First-principles data

Experimentally, bulk LuNi2B2C (I4/mmm) has a band gap of 0 eV (a metal, no gap). WC gives the (100) face of LuNi₂B₂C (lutetium nickel borocarbide) (No. 139) (6.8 Å film) a calculated VBM–CBM gap of 0.00 eV.
PBE0@PBE predicts that the (001) face of scheelite-type NaO₄I (11.7 Å film) has a calculated VBM–CBM gap of 5.07 eV.
PBE gives the (112̄0) face of Al₂CTe (No. 160) (5.5 Å film) a calculated VBM–CBM gap of 0.19 eV.
PBEsol gives the (001) face of Rb₂CaH₄ (No. 139) (14.6 Å film) a calculated VBM–CBM gap of 3.01 eV.
Experiment gives InSe (layered, R3m) a band gap of 1.25 eV (few layers, 300 K, photocurrent spectroscopy). HSE06@PBE gives a nanosheet of monoclinic indium(II) selenide (3 layers) a calculated VBM–CBM gap of 1.94 eV.
In the lab, W0.75Mo0.25S2 (alloy, P63/mmc) shows an optical gap of 1.9 eV (1 layer, reflectance contrast at room temperature). HSE06 predicts that ordered W₀.₇₅Mo₀.₂₅S₂ (No. 8) has a calculated VBM–CBM gap of 1.45 eV.
PBEsol gives a (110) film of CdTe (about 14 Å thick, with Se for the outermost Te) a calculated VBM–CBM gap of 0.99 eV.
GW (G0W0 from PBE) predicts that BeZnO₂ (No. 31) has a calculated VBM–CBM gap of 4.34 eV.
As measured, ZnO (adamantine, P63mc) has a band gap of 3.3 eV (300 K). HSE06@PBE predicts that B1 zinc monoxide has a calculated VBM–CBM gap of 2.73 eV.
PBEsol gives the (100) face of GeSc₂Te₄ (No. 119) (5.8 Å film) a calculated VBM–CBM gap of 0.65 eV.
PBEsol gives the (010) face of Ti₂CSi (No. 26) (9.4 Å film) a calculated VBM–CBM gap of 0.00 eV.
HSE06 predicts that a (010) film of HfZrO4 (about 7 Å thick ({100} on the underlying tetragonal axes)) has a calculated VBM–CBM gap of 5.13 eV.
PBEsol0 gives InGa2AlP4 (Amm2) a calculated VBM–CBM gap of 2.69 eV.
As measured, bulk Te (P3121) has a band gap of 0.33 eV (0 K). PW91+SOC predicts that the (0001) face of Te (tellurium) (No. 152) (10.0 Å film) has a calculated VBM–CBM gap of 0.00 eV.
LDA (VWN) predicts that the (111) face of Cu3Au-type MnPt₃ (11.3 Å film) has a calculated VBM–CBM gap of 0.00 eV.
HSE06 gives a nanosheet of HfSeTe a calculated VBM–CBM gap of 0.36 eV.